formula & symmetry & case & functional & remark & result & observed \\
\hline
2H-SSeW & - & - & r²SCAN+D3(BJ) & - & mean electron effective mass 0.51 m_e & - \\
AlSb & - & (110) face, 13.1 Å slab & HSE & - & electron affinity 4.03 eV & electron affinity 3.6 eV ((110) face, photoelectric threshold minus the band gap) \\
β-N$_{4}$Si$_{3}$ & P6$_{3}$/m & (0001) face, 7.3 Å slab & PET-OMAD-S+D3(BJ) (machine-learned potential) & - & surface energy 3.21 J/m2 & N4Si3 (phase not stated): mean surface energy 1.8 J/m² (powder, clean, not oxidised) \\
KLiTiN2 & P-4m2 & - & HSEsol & - & calculated band gap 2.83 eV & - \\
ZnO & F-43m & Al substituting for Zn, 1 in 16 & GGA-PBEsol & doubtful & substitution energy -3.11 eV & - \\
ClI$_{2}$K$_{3}$ & P$\bar{3}$m1 & $\mathrm{Te_{I}}$ defect, 1/8 substitution & PET-OMat-S (machine-learned potential) & - & substitution energy 2.26 eV & - \\
Al$_{3}$Co$_{2}$ & C2/m & - & GGA-PBEsol & - & volume 13.1 Å³/atom & - \\
MoTi & Cmmm & - & GGA-PBE & - & volume 16.0 Å³/atom & - \\
Hf$_{2}$S$_{3}$Se$_{5}$V$_{2}$ & - & two-dimensional crystal & GGA-PBEsol & - & formation energy -1.06 eV/atom & - \\
LiHg3 & - & (0001) film, about 7 Å thick, with Cu for the outermost Hg & DFT-LDA & doubtful & density of states within about 0.2 eV of the Fermi level 0.317 states/eV per atom & - \\
Ba5Ge3 & P4/ncc & neutral Ge vacancy (next to 1 Ge), 32-atom cell, Ba-rich & SCAN & doubtful: it includes the strain energy of another functional's geometry & formation energy 0.38 eV & - \\
HfO$_{4}$Sn & P2$_{1}$/m & (010) face, 6.9 Å slab & PBE0@PBE & - & ionization energy 8.56 eV & - \\
HgNa & Cmcm & (001) face, 10.7 Å slab & GGA-PBE & - & mean distance to the nearest neighbour 3.189 Å; distance between the film's outermost nuclei 8.659 Å; shortest distance between two atoms 3.141 Å & - \\
SnSi2Ge3 & P3m1 & P substituting for Ge (next to 1 Ge and 3 Sn), 1 in 12 & DFT-LDA & - & substitution energy 0.08 eV & - \\
CaGe & Cmcm & (001) face, 3.9 Å slab & GGA-PBE & - & density of states within about 0.2 eV of the Fermi level 1.112 states/eV per atom & - \\
AsCuK$_{2}$ & Cmcm & (010) face, 19.1 Å slab & GGA-PBE & - & mean distance to the nearest neighbour 2.827 Å; distance between the film's outermost nuclei 18.31 Å; shortest distance between two atoms 2.294 Å & - \\
MnO$_{3}$Se & Pnma & (100) face, 12.0 Å slab & DFT-LDA & not the ground state & electron affinity 4.57 eV & - \\
rhombohedral Sb$_{2}$Se$_{3}$ & - & - & r²SCAN+D3(BJ) & - & volume 27.0 Å³/atom & Sb2Se3 (Pnma): volume 26.92 Å³/atom (diffraction) \\
hcp Li & P6$_{3}$/mmc & (0001) face, 10.0 Å slab & GGA-PBEsol & - & work function 3.39 eV & Li (phase not stated): work function 2.9 eV (polycrystal, flagged as not well substantiated, field emission) \\
Cs2LiCl3 & Cmcm & (110) surface, 4.2 Å film & GGA-PBE & - & electron affinity 1.41 eV & - \\
La2BiO2 & I4/mmm & Lu substituting for La, 25% Lu & r²SCAN & - & lattice constant a 4.008 Å; lattice constant c 14.02 Å; mean distance from the doped site to its 4 nearest neighbours 2.199 Å; change in volume per atom -4.612 % & - \\
HfN$_{2}$W & P$\bar{6}$m2 & - & vdW-DF-cx & doubtful: it includes the strain energy of another functional's geometry & formation energy -1.30 eV/atom & - \\
HSi$_{3}$ & - & $\mathrm{V_{Si}}$ (q = 0) defect (site 3 of 3) in a sheet, H-rich case, periodic cell with 32 atoms & vdW-DF2 & doubtful: it includes the strain energy of another functional's geometry & formation energy 3.15 eV & - \\
MoS$_{3}$TeW & - & two-dimensional crystal & GGA-PBE & - & energy of mixing from WMoTe4 and WMoS4 as such sheets 29.12 meV/atom & - \\